According to HSE06, Ba2Ag3Se2P2 [I4/mmm] has an electronic density of states near the Fermi level (within about 0.2 eV) of 0.151 states/eV per atom. According to HISS, IrRu4Ag [P3m1] has an electronic density of states near the Fermi level (within about 0.2 eV) of 0.587 states/eV per atom. At the r2SCAN+SOC level, Heusler FeCo2In shows an electronic density of states near the Fermi level (within about 0.2 eV) of 0.631 states/eV per atom, a highest spin magnetic moment among all atomic sites of 3.019 Bohr magnetons and a maximum absolute m_orb over all atomic sites of 0.051 Bohr magnetons. According to PBEsol, TiZrCN [R3m] has an electronic density of states near the Fermi level (within about 0.2 eV) of 0.301 states/eV per atom and an avg. Fermi velocity v_F of 6.612 10⁵ m/s. According to vdW-DF3-opt1, rock-salt HgS [Fm-3m] has an electronic density of states near the Fermi level (within about 0.2 eV) of 0.482 states/eV per atom, an avg. Fermi velocity v_F of 5.813 10⁵ m/s, a G_H of 18.92 GPa, a VRH-averaged elastic modulus E of 52.55 GPa, an energy relative to the P3221 phase of 112.7 meV atom⁻¹ and a Hill-averaged Poisson ratio of 0.389. According to SOGGA, NaAuTe2 [C2/m] (+2% biaxial strain in the (001) plane, other dimensions held) has an electronic density of states near the Fermi level (within about 0.2 eV) of 0.188 states/eV per atom, an avg. Fermi velocity v_F of 8.145 10⁵ m/s, a strain energy E_s of 5.812 meV atom⁻¹ and an avg. in-plane stress (+ = tension) of 1.503 GPa. At the vdW-DF-cx level, ZrIrNiSn [R3m] (-1.2% uniaxial strain along [11-20]) shows an electronic density of states near the Fermi level (within about 0.2 eV) of 0.679 states/eV per atom and an avg. Fermi velocity v_F of 3.463 10⁵ m/s. According to r2SCAN, MgZn5 [P-62m] (lattice parameters set to AuZn5 values) has an electronic density of states near the Fermi level (within about 0.2 eV) of 0.231 states/eV per atom. According to BEEF-vdW, BaAu [Pm-3m] has an electronic density of states near the Fermi level (within about 0.2 eV) of 0.903 states/eV per atom, an avg. Fermi velocity v_F of 5.679 10⁵ m/s, a G_H of 13.79 GPa, a VRH-averaged elastic modulus E of 35.95 GPa, an energy relative to the Pnma phase of 13.41 meV atom⁻¹ and a Hill-averaged Poisson ratio of 0.303. According to LDA, delta-NbNi3 has an electronic density of states near the Fermi level (within about 0.2 eV) of 0.651 states/eV per atom. At the PBEsol level, Eu3Bi2 [R-3c] (remark: doubtful) shows an electronic density of states near the Fermi level (within about 0.2 eV) of 2.805 states/eV per atom. According to LDA, Ir8Ni [I4/mmm] (+0.75% uniaxial strain along [100]) has an electronic density of states near the Fermi level (within about 0.2 eV) of 1.093 states/eV per atom. According to AM05, VTi2Si2C5 [P3m1] (under biaxial strain of +1.5% in the (11-20) plane) has an electronic density of states near the Fermi level (within about 0.2 eV) of 0.523 states/eV per atom, a near-E_F spin polarization of 16.75 % and a highest spin magnetic moment among all atomic sites of 0.252 Bohr magnetons. At the LDA level, YCoGe [P63/mmc] (lattice parameters set to UCoGe values) shows an electronic density of states near the Fermi level (within about 0.2 eV) of 0.612 states/eV per atom and a highest spin magnetic moment among all atomic sites of 0.000 Bohr magnetons. At the r2SCAN level, Rh7Zn [Fm-3m] (remark: doubtful) shows an electronic density of states near the Fermi level (within about 0.2 eV) of 1.117 states/eV per atom. According to PBEsol, NbRu5Al4 [P4/mmm] (at 5 GPa) has an electronic density of states near the Fermi level (within about 0.2 eV) of 0.611 states/eV per atom. According to r2SCAN+SOC, Sc5Ag4Al [P4/mmm] (under biaxial strain of +0.75% in the (100) plane) has an electronic density of states near the Fermi level (within about 0.2 eV) of 0.650 states/eV per atom. At the r2SCAN+rVV10 level, CoNiSi2 [Pmc21] (+1% biaxial strain in the (001) plane) shows an electronic density of states near the Fermi level (within about 0.2 eV) of 0.312 states/eV per atom. According to HSEsol, V2PtPdGa2 [P-6m2] (remark: not the ground state; doubtful) has an electronic density of states near the Fermi level (within about 0.2 eV) of 0.554 states/eV per atom. According to SCAN, MgTe2 (magnesium ditelluride) [R-3m] has an electronic density of states near the Fermi level (within about 0.2 eV) of 0.137 states/eV per atom. At the PBEsol level, V5RhGa2 [P-4m2] shows an electronic density of states near the Fermi level (within about 0.2 eV) of 0.688 states/eV per atom. According to r2SCAN, Sc4PAsBi2 [P2/m] (under biaxial strain of -3% in the (010) plane) has an electronic density of states near the Fermi level (within about 0.2 eV) of 0.200 states/eV per atom, a strain energy E_s of 21.79 meV atom⁻¹ and an avg. in-plane stress (+ = tension) of -5.137 GPa. At the PBEsol level, MnFe3 [R-3m] shows an electronic density of states near the Fermi level (within about 0.2 eV) of 1.190 states/eV per atom, an avg. Fermi velocity v_F of 2.746 10⁵ m/s, a near-E_F spin polarization of 48.43 % and a highest spin magnetic moment among all atomic sites of 1.988 Bohr magnetons. According to PBEsol, CaCuO2 [Cmmm] (under biaxial strain of +1.5% in the (010) plane) has an electronic density of states near the Fermi level (within about 0.2 eV) of 0.271 states/eV per atom, a strain energy E_s of 4.332 meV atom⁻¹ and an avg. in-plane stress (+ = tension) of 3.899 GPa. At the r2SCAN level, Nb6MnMg [Pm-3] (remark: doubtful) shows an electronic density of states near the Fermi level (within about 0.2 eV) of 0.712 states/eV per atom. At the LDA level, B19 VPt [Pmma] shows an electronic density of states near the Fermi level (within about 0.2 eV) of 0.995 states/eV per atom and an avg. Fermi velocity v_F of 3.119 10⁵ m/s. At the PBEsol level, a freestanding sheet of CuCl2 (copper dichloride) (uniaxially strained in-plane by +2.4%, normal to a shortest lattice vector) (remark: doubtful: a missing or small moment may come from starting with too little spin, or none) shows an electronic density of states near the Fermi level (within about 0.2 eV) of 1.044 states/eV per atom. According to r2SCAN, Pt3Pd2Cu [P-3m1] (pressurized to 6 GPa) has an electronic density of states near the Fermi level (within about 0.2 eV) of 1.410 states/eV per atom. According to r2SCAN-L, SrCaMg2Ag4 [Pmm2] (under biaxial strain of +2.4% in the (010) plane) has an electronic density of states near the Fermi level (within about 0.2 eV) of 0.464 states/eV per atom. At the LDA level, ZrNi2Si2 [I4/mmm] (ε_biax = +2% in the (100) plane, all other strains zero) shows an electronic density of states near the Fermi level (within about 0.2 eV) of 0.607 states/eV per atom. At the HSEsol level, HfNb2P [Cmcm] shows an electronic density of states near the Fermi level (within about 0.2 eV) of 0.312 states/eV per atom. At the vdW-DF-cx level, La2NiO4 [I4/mmm] (+3.6% shear strain between [100] and [001]) (remark: not the ground state) shows an electronic density of states near the Fermi level (within about 0.2 eV) of 0.238 states/eV per atom, a near-E_F spin polarization of -19.57 % and a highest spin magnetic moment among all atomic sites of 0.659 Bohr magnetons. Measurements on unstrained La2NiO4 (P42/ncm) find an ordered moment of 1.7 μB (for Ni, roughly).